When Pb2ZrTiO6 in P4/mmm (started as Pmmm) is calculated with r²SCAN, the density is 8.066 g/cm³, the mean NN distance is 2.149 Å, the lattice parameter a is 4.072 Å, the lattice parameter c is 8.062 Å and the shortest Pb nearest-neighbor distance is 2.787 Å.
As measured, Li3Co2SbO6 (C2/m) has a = 5.272, b = 9.087 Å (298 K, powder diffraction, on the paper's own axes). When monoclinic Li3Co2SbO6 is calculated with PBE, the density is 5.038 g/cm³, the mean NN distance is 2.063 Å, the lattice parameter a is 5.364 Å, the unit cell dimension b is 8.900 Å, the lattice parameter c is 5.273 Å and the cell angle beta (conventional cell) is 111.0 degrees.
We ran PBE on Au3In2Pb in C2 and found that its density is 11.91 g/cm³, its mean NN distance is 2.903 Å, its lattice parameter a is 9.130 Å, its unit cell dimension b is 5.270 Å, its lattice parameter c is 5.957 Å and its cell angle beta (conventional cell) is 90.09 degrees.
In the lab, BP (sphalerite, F-43m) shows a density of 2.97 g/cm³ (theoretical (X-ray) density). We ran rev-vdW-DF2 on BP in P-6m2 and found that its density is 2.176 g/cm³, its mean NN distance is 1.853 Å, its lattice parameter a is 3.210 Å, its lattice parameter c is 7.147 Å and its mean bond length between the P site and its 3 nearest neighbours is 1.853 Å.